{"formula": "the reaction Mo(PF3)2* → Mo(PF3)* + PF3* on Si-terminated tetragonal MoSi2(112)", "xc": "optB88-vdW//rev-vdW-DF2", "remark": "this method puts whole depositions too far uphill", "Δ_rE for separately adsorbed species [eV]": 1.31}
{"formula": "otherwise clean Si(001)-(2×1) surface", "case": "band of the Ge-H stretch of GeH bonded to three Si (one mode per cell) at the reacting site before the step H* + H* → H2(g) (at neighbouring atoms of two dimers in one row (Si-H and Ge-H)), in-plane cell area of 2.4 nm²", "xc": "r²SCAN+rVV10", "remark": "not checked against measurements; this method's intensities are noisy on Si and Ge, and weak ones by twofold or more", "per-cell infrared absorption intensity for light polarized normal to the surface [km/mol]": 23}
{"formula": "bare Cu(111)", "case": "ordered monolayer of the alkyne C14H26 (R-C≡CH → RCC* + ½ H2, R = dodecyl), 5.21 molecules per nm², 2 per cell", "xc": "BEEF-vdW on rev-vdW-DF2 geometries", "remark": "not checked against measurements", "grafting energy per molecule from the vapour onto the ungrafted surface (favourable when negative) [eV]": -0.86, "substrate work function before coating [eV]": 4.99}
{"formula": "molybdenum phosphide", "sg": "P-6m2", "case": "free-standing wire, 1.58 nm across and running along [2-1-10],, wire stoichiometry Mo₂₂P₂₂, 44 atoms in the 1D unit cell, temperature 300 K, axial current flow", "xc": "DFT (r2SCAN)", "remark": "not checked against measurements; magnetic here, unlike the bulk, perhaps spuriously; functionals differ widely on its moments; the k-mesh may miscount a channel", "Sharvin conductance [G₀]": 10.9, "Sharvin conductance per unit cross section G_Sh/A [×10¹⁵ S/m²]": 0.432, "ballistic conductance per area normalized to the bulk value": 0.720, "relative conductivity σ/σ_bulk (constant-τ approximation, same τ for both)": 0.356, "majority-spin fraction of the ballistic conductance [%]": 52}
{"formula": "amorphous oxide with a metal composition of In:Ga:Zn = 10:1:1", "case": "O atom (bonded to 3 In; to 4 In without the defect; 3.95 Å from the defect) at interstitial H (charge +1; as a hydroxyl; nearest metals In at 2.6 Å, In at 2.6 Å, In at 3.0 Å, In at 3.1 Å and In at 3.2 Å)", "xc": "HSE06 on r²SCAN geometries", "remark": "such values missed their lab check; a learned potential made the glass; includes a lasting rearrangement of the glass", "¹⁷O quadrupole coupling constant (C_Q) [MHz]": 3.24}
{"formula": "SnAgLu", "sg": "P6₃mc", "xc": "DFT (r2SCAN)", "a-axis lattice constant [Å]": 4.655, "cell parameter along the c axis [Å]": 7.284, "lab value": "a = 4.635, c = 7.232 Å (Guinier X-ray powder diffraction)"}
{"formula": "the reactant complex of the gas-phase reaction Si(CH3)2(N(CH3)2)2 + cyclo[NHSiH2NHSiH2] → Si(CH3)2(N(CH3)2)(NHSiH2NHSiH2N(CH3)2)", "case": "singlet; second reactant: a molecular model of a silazane ring of two Si; surface modeled: silicon nitride", "xc": "ωB97X-D3(BJ)", "Si–N bond length (longer bond formed by the reaction) [Å]": 3.32, "silicon–nitrogen Mayer bond order for the longer bond formed during the reaction": 0.04}
{"formula": "fcc Rh Σ9 (221)[1-10] symmetric tilt GB", "xc": "DFT (PBEsol)", "remark": "not checked against measurements", "work of separation per unit area [J m-2]": 4.14}
{"formula": "bare Ru(0001) surface", "case": "reaction HfCpCl3 → C5H4Cl3Hf* + H* (by C-H scission; HfCpCl3 = trichloro(cyclopentadienyl)hafnium), 10 Pa gas pressure, 1.01 nm² cell", "xc": "transition-state theory on rev-vdW-DF2//r²SCAN+rVV10", "remark": "this method missed its lab check on sticking probabilities; assumes that the H is carried off; the adsorbed molecule has a nearly broken bond", "log10(net TOF / s⁻¹) at 150 °C, without competing reactions": 1.2, "log10(net TOF / s⁻¹) at 250 °C, without competing reactions": 3.4, "log10(net TOF / s⁻¹) at 350 °C, without competing reactions": 4.0, "log10(net TOF / s⁻¹) at 450 °C, without competing reactions": 4.0}
{"formula": "cubic boron nitride", "case": "(O(N) + V(N)) complex, charge 0, atom: N with 4 B at 1.51 to 1.56 Å, 4.7 Å from the defect", "xc": "r²SCAN ΔSCF", "remark": "such values missed their lab check", "E_B(N 1s) − E_B(N 1s, perfect crystal) [eV]": -0.46, "initial-state contribution to the N 1s core-level shift relative to the perfect crystal [eV]": -0.48, "final-state contribution to the N 1s core-level shift relative to the perfect crystal [eV]": 0.02}
{"formula": "[Zn(H₂NSO₃)(H₂O)₅]+ (solvent: water)", "case": "octahedral, singlet, ligand bound by 1 amide N; ligand, in any protonation state: sulfamate", "xc": "ωB97M-V/SMD//B3LYP-D4 with no outer waters", "orbital energy of the HOMO [eV]": -10.637, "LUMO eigenvalue (state may have diffuse character) [eV]": 0.382, "continuum-model energy of solvation [kJ mol⁻¹]": -449.4, "total dipole moment (COM origin) [D]": 22.16}
{"formula": "gaseous Si(CH2tBu)(OMe)2", "case": "name: dimethoxo(neopentyl)silicon", "xc": "ωB97M-V//ωB97X-D3(BJ)", "remark": "not checked against measurements", "adiabatic electron affinity [eV]": 1.35}
{"formula": "octafluorocyclobutane adsorbed on bare rutile TiO2(110)", "case": "coverage 0.87 per nm², intact", "xc": "HSE06-D3//r²SCAN+rVV10", "remark": "not checked against measurements; depends on the slab's thickness", "adsorption energy, defined as E(adsorbate/surface) − E(surface) − E(free adsorbate) [eV]": -0.53}
{"formula": "Ge(100)-p(2×2) + 12.5 Cl/nm², adsorbed on the bare buckled-dimer surface", "case": "removal of one surface atom as GeCl4(g), surface area of 1.28 nm² per cell", "xc": "HSE06//r²SCAN+rVV10", "remark": "not checked against measurements; a rebuilt layer, which a real surface needn't reach; an upper bound", "energy of removal at the most favourable site found, using surface ligands where any are needed [eV]": 1.27}
{"formula": "CH₃N(CH)CH₃* → N(CH₃)₂* + CH* on Al-terminated Al₃Ti(110)", "xc": "harmonic transition-state theory on optB88-vdW//rev-vdW-DF2", "remark": "the same calculation in rev-vdW-DF2 missed its lab check on barriers", "log10 of the forward rate constant in s⁻¹ at 200 °C": 8.4, "log10 of the forward rate constant in s⁻¹ at 300 °C": 9.3, "log10 of the forward rate constant in s⁻¹ at 400 °C": 9.9, "log10 k_b (s⁻¹ per site, unit coverages) at 300 °C": 1.0}
{"formula": "low-density amorphous structure of InGaZnO₄ at 5.24 grams per cubic centimetre", "case": "Ga atom (bonded to 4 O; 3.90 Å from the defect) at an O vacancy holding one H (charge -1; as H on metal; the missing O was bonded to 1 In and 2 Zn; nearest metals In at 1.7 Å, Zn at 1.8 Å, Zn at 1.9 Å, Zn at 2.5 Å and Zn at 3.2 Å)", "xc": "DFT (r2SCAN)", "remark": "such values missed their lab check; a learned potential made the glass; metals trap two of the electrons, and in HSE06 such forms are almost never as stable as charge +1; the sign means little, as η is near 1", "⁷¹Ga NMR quadrupolar coupling parameter C_Q [MHz]": 15.2, "asymmetry parameter of the nuclear quadrupole interaction": 0.92}